According to GGA-PBEsol, a (110)-oriented Sc₆As₂S surface [No. 12] (10.6 Å thin film) has an E_surf of 1.55 J/m². According to r2SCAN meta-GGA, a neutral Ni-on-Te antisite defect (5-fold site) in Ni₆AlTe₂ [No. 8] (cell size N_atoms = 36) has an average outward displacement of the defect's nearest neighbors of -0.038 Å and a displacement d_max of the most displaced host atom of 0.130 Å. At the WC level, SrNiCuZn [No. 160] shows an electronic density of states near the Fermi level (within about 0.4 eV) of 0.513 states/eV per atom. At the HSE06 hybrid DFT level, a neutral vacancy on the Au sublattice in Ba₂AuSi [No. 160] (cell size N_atoms = 28) shows an electronic density of states near the Fermi level (within about 0.4 eV) of 0.551 states/eV per atom. At the r2SCAN meta-GGA level, a (101̄1)-oriented Ir₃Sn₄ surface [No. 166] (7.1 Å thin film) (remark: doubtful) shows an electronic density of states near the Fermi level (within about 0.2 eV) of 0.428 states/eV per atom. According to GGA-PBEsol, In₂Al₉GeAs₂Sb₁₀ [No. 156] (intermediate defect pair) (remark: doubtful: the moment doesn't fit the electron count, so bands are partly filled on this k-mesh) has a net magnetic moment of the simulation cell (spin only) of 1.298 μB and a largest atomic spin magnetic moment of 0.097 μB. According to r2SCAN meta-GGA, a Mn-for-Sc substitution in scandium aluminate perovskite [No. 62] (sublattice concentration 1/8) has a unit cell dimension a of 5.199 Å, a unit-cell edge length b of 7.249 Å, a c-axis length of 4.907 Å, a mean distance between the dopant and its 8 nearest neighbours of 2.246 Å and a change in average atomic volume of -0.371 %. As measured, MgO2 (Pa-3) has an optical gap of 4.41 eV (nanostructure, UV-Vis absorption). At the HSE06 hybrid DFT level, cubic magnesium peroxide shows a calculated max. energy gap near E_F of 6.558 eV and a calculated electronic gap between occupied and empty levels of 6.558 eV. At the HSE06 hybrid DFT level, a (010)-oriented Ag₂HgGeS₃Te surface [No. 8] (12.0 Å thin film) shows an electron affinity (EA) of 4.56 eV. At the HSE06 hybrid DFT level, Ca3Pt3Ni2PdGe6 [F222] (remark: doubtful: it includes the strain energy of another functional's geometry) shows an E_f of -0.73 eV atom⁻¹. At the r2SCAN meta-GGA level, Sr₂RhPd₃In₄ [No. 21] shows an electronic density of states near the Fermi level (within about 0.4 eV) of 0.494 states/eV per atom. At the PET-OMAD-S (machine-learned potential) level, a (101̄1)-oriented AlSnO₃ surface [No. 162] (10.8 Å thin film) shows an E_surf of 1.41 J/m². At the GGA-PBEsol level, a (110)-oriented Sc₅CoGa₄ surface [No. 123] (9.1 Å thin film) shows an E_surf of 1.39 J/m². Measurements on Ga0.25Al0.75As (alloy, F-43m) find a band gap of 2.0 eV (300 K, indirect, Schottky barrier photoresponse). At the MN12-SX level, ordered Ga₀.₂₅Al₀.₇₅As [No. 160] shows a calculated max. energy gap near E_F of 1.969 eV and a calculated electronic gap between occupied and empty levels of 1.969 eV. At the r2SCAN-L level, Pb substituting for Al in Ti2Al [I4/mmm] (1 in 9) shows an electronic density of states near the Fermi level (within about 0.4 eV) of 0.942 states/eV per atom. At the HSE06 hybrid DFT level, a Rb-for-Ba substitution in Ba₃W₂O₉ [No. 167] (sublattice concentration 1/6) shows a unit cell dimension a of 10.26 Å, a c-axis length of 14.47 Å, a mean distance between the dopant and its 12 nearest neighbours of 3.109 Å and a change in average atomic volume of 4.760 %. According to TASK, an atomically thin sheet of bismuth sulfide bromide [No. 11] (5-layer-thick film) has a harmonic mean of the directional hole effective masses of 1.547 m₀. At the GGA-PBEsol level, a (111)-oriented Cs₂PoI₆ surface [No. 225] (6.8 Å thin film) shows a calculated direct gap E_g,dir of 1.816 eV. According to r2SCAN meta-GGA, Pd₃B [No. 62] has an electronic density of states near the Fermi level (within about 0.4 eV) of 0.353 states/eV per atom. At the GGA-PBEsol level, a (101̄0)-oriented MgCdZnS₃ surface [No. 186] (6.9 Å thin film) shows an ionisation energy of 4.53 eV. At the r2SCAN+rVV10 level, Fe substituting for Ir in V6IrNi [Pm-3] (1 in 4) shows an electronic density of states near the Fermi level (within about 0.4 eV) of 0.931 states/eV per atom. According to GGA-PBEsol, a Sb-for-P substitution (next to 1 Nb and 5 Ta) in ordered Ta₀.₅Nb₀.₅P [No. 7] (sublattice concentration 1/16) has a substitution energy of 2.83 eV. According to rVV10, a (101)-oriented BaCaGa surface [No. 129] (17.2 Å thin film) has a work function φ of 2.65 eV. According to DFT-LDA, a Sb-for-Te substitution in ordered GaTe₀.₂₅Se₀.₇₅ [No. 11] (sublattice concentration 1/4) (remark: doubtful) has a calculated max. energy gap near E_F of 0.346 eV.